DFT results

Formula  Space group  Case  Method  Remark  Result  lab value
Hf2Zr4FeSn2  Amm2  -  DFT (r2SCAN)  -  average DOS within approximately ±0.2 eV of the Fermi level 0.962 states/eV per atom; G_VRH 59.64 GPa; Young's modulus E in the Hill approximation 153.1 GPa; Voigt-Reuss-Hill Poisson ratio ν_VRH 0.283; v_L (polycrystal) 4.716 km s⁻¹; transverse elastic wave velocity in the polycrystal 2.593 km s⁻¹  -
Cs2KVCl6  Fm-3m  -  MACE-MPA-0 (machine-learned potential)  -  bulk modulus K 14 GPa  -
Pb3MgSe4  I4/mmm  -  MACE-MPA-0 (machine-learned potential)  -  second-order elastic constant C44 14.04 GPa; Voigt-Reuss-Hill Poisson ratio ν_VRH 0.298; v_L (polycrystal) 3.260 km s⁻¹; transverse elastic wave velocity in the polycrystal 1.750 km s⁻¹; Debye temperature from elastic wave velocities 191.2 K  -
La2FeTe  R-3m  on the lattice of La2GaTe  DFT (r2SCAN)  -  average nearest-neighbor distance 3.171 Å; avg. NN distance at the Fe site (6 neighbors) 3.124 Å  -
NaC  Fm-3m  -  PET-OMat-S (machine-learned potential)  -  cell volume per atom 20 Å^3/atom  NaC (I41/acd): volume = 17.13 Å³/atom (diffraction)
C46H54Si2  P-1  at 2 GPa  HSE06+D3(BJ)  without LO-TO splitting  top zone-centre optical mode 3274 cm^-1  -
Hf3FeRh2  P4/mmm  -  MACE-MPA-0 (machine-learned potential)  without LO-TO splitting  top zone-centre optical mode 178 cm^-1  -
Cs2RhF5  P4/mmm  -  hybrid DFT (HSE06)  -  calculated direct gap E_g,dir 2.668 eV; maximum site-projected spin moment 0.000 μB  -